[PBE] WC-type niobium nitride [P6̄m2, hexagonal]: bulk elastic modulus = 314 GPa [experiment: NbN (hexagonal epsilon-NbN, P63/mmc): bulk modulus 373.3 GPa (ceramic, 300 K, ultrasonic interferometry)]
[r²SCAN+rVV10] MoBr₂Cl [Cmc2₁, orthorhombic]: theoretical E_gap = 2.12 eV
[r2SCAN] Ni₂Co₃Th [Cmmm, orthorhombic]: magnetic moment = 0.80 μB per atom
[r2SCAN] Ni₆Ca₁₃ [Im3̄, cubic]: ΔH_f = 0.00 eV atom⁻¹
[r2SCAN] ε-zinc hydroxide: ΔH_f = -1.28 eV atom⁻¹ [experiment: formation enthalpy -641.9 kJ/mol (single crystal, 298 K)]
[r2SCAN] Sn₂Pt₂Th [P2₁/m, monoclinic]: mass per unit volume = 12.78 g/cm3, energy above the lowest-energy combination of other phases = 76 meV/atom, cohesive energy = 5.64 eV atom⁻¹, electronic DOS g(E_F) = 0.42 per eV per atom
[PBEsol] In₄Pt₂Th₅ [Pbam, orthorhombic]: ΔH_f = -0.65 eV atom⁻¹
[PBEsol] UPS [P4/nmm, tetragonal] (remark: the magnetic order is undecided): magnetic moment = 0.65 μB per atom [experiment: saturation moment per atom 0.3467 μB (5 K, spontaneous moment from easy-axis magnetisation)]
[r2SCAN] Ga₂Ba₃O₅Cl₂ [I4/mmm, tetragonal]: ΔH_f = -2.59 eV atom⁻¹
[r2SCAN] TiBe2C2 [P-3m1]: atomic volume = 8.1 A^3/atom
[r2SCAN] In₃Ni₂Co [Cmmm, orthorhombic]: mass per unit volume = 8.27 g/cm3, energy above the lowest-energy combination of other phases = 88 meV/atom, cohesive energy = 3.64 eV atom⁻¹, electronic DOS g(E_F) = 0.63 per eV per atom
[r2SCAN] AgCu₄Zr [F4̄3m, cubic]: atomic volume = 13.9 A^3/atom
[PBE] molybdenum trifluoride (MoF₃) [Pm3̄m, cubic]: ΔH_f = -2.22 eV atom⁻¹
[HSEsol] antifluorite K2PtCl6 [Fm-3m]: ΔH_f = -1.37 eV atom⁻¹ [experiment: formation enthalpy -296 kcal/mol]
[r²SCAN+U] NiAg₂F₆ [I4̄, tetragonal]: atomic volume = 13.8 A^3/atom
[an independent-particle absorption spectrum (PBE, shifted to HSE06's gap)] Dy₄Ra₃O₉ [R32, rhombohedral], gap: HSE06, wavelength: 589, thickness: 500 (remark: 4f levels left out): theoretical absorption onset relative to the band gap = 0.17 eV, variation of the optical absorption onset with polarisation = 0.27 eV, α(589 nm) = 0.00 per μm, theoretical maximum solar cell efficiency for a film 500 nm thick = 0.0 %, RI at 589 nm = 2.05, refractive-index anisotropy at 589 nm = 0.057